Computed values

Q: What does r2SCAN+D3(BJ) give for triclinic C$_4$H$_{10}$O [P1, no. 1] (at 3 GPa) (remark: without LO-TO splitting)?
A: The highest-frequency Γ mode without LO–TO splitting is 3345 cm^-1.

Q: What does SevenNet-l3i5 (machine-learned potential) give for L12 Pd$_3$Ti (ε$_{biax}$ = +2.4% in the (111) plane) (remark: without LO-TO splitting)?
A: The highest-frequency Γ mode without LO–TO splitting is 213 cm^-1.

Q: What does r2SCAN give for tetragonal Ba-Ca-Bi compound BaCaBi [P4/nmm, no. 129] (remark: without LO-TO splitting)?
A: The highest-frequency Γ mode without LO–TO splitting is 191 cm^-1.

Q: What does SevenNet-0 (machine-learned potential) give for orthorhombic Ba$_2$Mn$_3$O$_5$ (barium manganese oxide) [Immm, no. 71] (remark: without LO-TO splitting)?
A: The highest-frequency Γ mode without LO–TO splitting is 446 cm^-1.

Task: estimate the PBEsol result for rock-salt ScN [Fm$\bar{3}$m, no. 225] (ε$_{biax}$ = +0.5% in the (001) plane) (remark: without LO-TO splitting).
Answer: highest-frequency Γ mode without LO–TO splitting 314 cm^-1
In the lab, ScN (Fm-3m) shows a highest zone-centre phonon of 340.7 cm⁻¹ (film, spectroscopic ellipsometry).

Task: estimate the SevenNet-l3i5 (machine-learned potential) result for trigonal MgCd$_2$Zn$_3$Te$_6$ (magnesium cadmium zinc telluride) [P3m1, no. 156] (remark: without LO-TO splitting).
Answer: highest-frequency Γ mode without LO–TO splitting 243 cm^-1

Task: estimate the PET-OMat-S (machine-learned potential) result for tetragonal NiZr$_4$N$_5$ (nickel zirconium nitride) [I4/m, no. 87] (remark: without LO-TO splitting).
Answer: highest-frequency Γ mode without LO–TO splitting 525 cm^-1

Q: What does MACE-MPA-0 (machine-learned potential) give for tetragonal Nb-W compound NbW$_8$ [I4/mmm, no. 139] (remark: without LO-TO splitting)?
A: The highest-frequency Γ mode without LO–TO splitting is 244 cm^-1.

Task: estimate the PBEsol result for Sr5Bi2OTe [P4/mmm] (remark: without LO-TO splitting).
Answer: highest-frequency Γ mode without LO–TO splitting 306 cm^-1

Task: estimate the EAM (force field) result for hexagonal Co-Pd-Ni compound Co$_4$PdNi [P$\bar{6}$m2, no. 187] (remark: without LO-TO splitting).
Answer: highest-frequency Γ mode without LO–TO splitting 307 cm^-1

Task: estimate the HSE06 result for orthorhombic Sr-Li-Pd compound SrLi$_2$Pd [Cmcm, no. 63] (remark: without LO-TO splitting).
Answer: highest-frequency Γ mode without LO–TO splitting 354 cm^-1

Q: What does r2SCAN+D3(BJ) give for rhombohedral COTe [R3m, no. 160] (at 2 GPa) (remark: without LO-TO splitting)?
A: The highest-frequency Γ mode without LO–TO splitting is 1960 cm^-1.